## F (I4/m)
DD-PBE0 results
calculated smallest direct gap: 13.23 eV

## Al$_5$InAsSb$_5$ (#156), P = 6 GPa
HSE06 results
calculated smallest direct gap: 1.502 eV

## CdAgNaS$_2$ (#156)
PBE0-1/3 results
calculated smallest direct gap: 2.216 eV

## SnBi4Se7 (P-3m1)
r²SCAN results
calculated smallest direct gap: 0.580 eV

## HgCd$_3$S$_2$Se$_2$ (#160), +2% (10-10) biaxial strain
r2SCANh results
calculated smallest direct gap: 1.010 eV
energy relative to the unstrained cell: 5.075 meV/atom
mean in-plane stress, positive in tension: 1.504 GPa

## Al$_2$In$_5$As$_7$ (#160)
r²SCAN results
calculated smallest direct gap: 0.579 eV

## YK$_2$O$_6$Br (#225), at the lattice parameters of K$_2$YO$_6$I
GGA-PBEsol results
calculated smallest direct gap: 0.254 eV

## GeS$_2$ (germanium disulfide) (#43)
PBE0 results
calculated smallest direct gap: 4.400 eV

## SrAl2O4 (C2)
HSE06 results
calculated smallest direct gap: 6.046 eV
lab value: SrAl2O4 (P21): optical gap = 6.5 eV (onset of fundamental absorption in VUV spectra)

## SrKAs (#216), at the lattice parameters of KSrP
TASK results
calculated smallest direct gap: 2.654 eV

## HfSiC$_2$ (#26), -1.2% (001) biaxial strain
BLYP results
calculated smallest direct gap: 0.419 eV

## Al$_2$GaBP$_4$ (#25), P = 1.5 GPa
RS-DDH results
calculated smallest direct gap: 1.556 eV

## wurtzite boron phosphide
CAM-B3LYP results
calculated smallest direct gap: 6.628 eV
lab value: BP (F-43m): smallest direct gap = 4.25 eV (film, photo- and electroreflectance)

## GaIn$_4$Sb$_5$ (#82)
HSEsol results
calculated smallest direct gap: 0.238 eV
lab value: Ga0.2In0.8Sb (alloy, F-43m): band gap = 0.23 eV (polycrystal, 300 K, electrical and optical)

## GeBi$_2$SeTe$_3$ (#160)
HSE06 results
remark: doubtful
calculated smallest direct gap: 0.278 eV

## AgZnPO$_4$ (silver zinc phosphate) (#82)
HSE06 results
calculated smallest direct gap: 4.338 eV
hole mass (harmonic mean over directions): 3.809 m_e
shear modulus (Hill average): 21.64 GPa
Young's modulus (Hill average): 59.19 GPa
elastic constant C11: 105.3 GPa
elastic constant C12: 54.44 GPa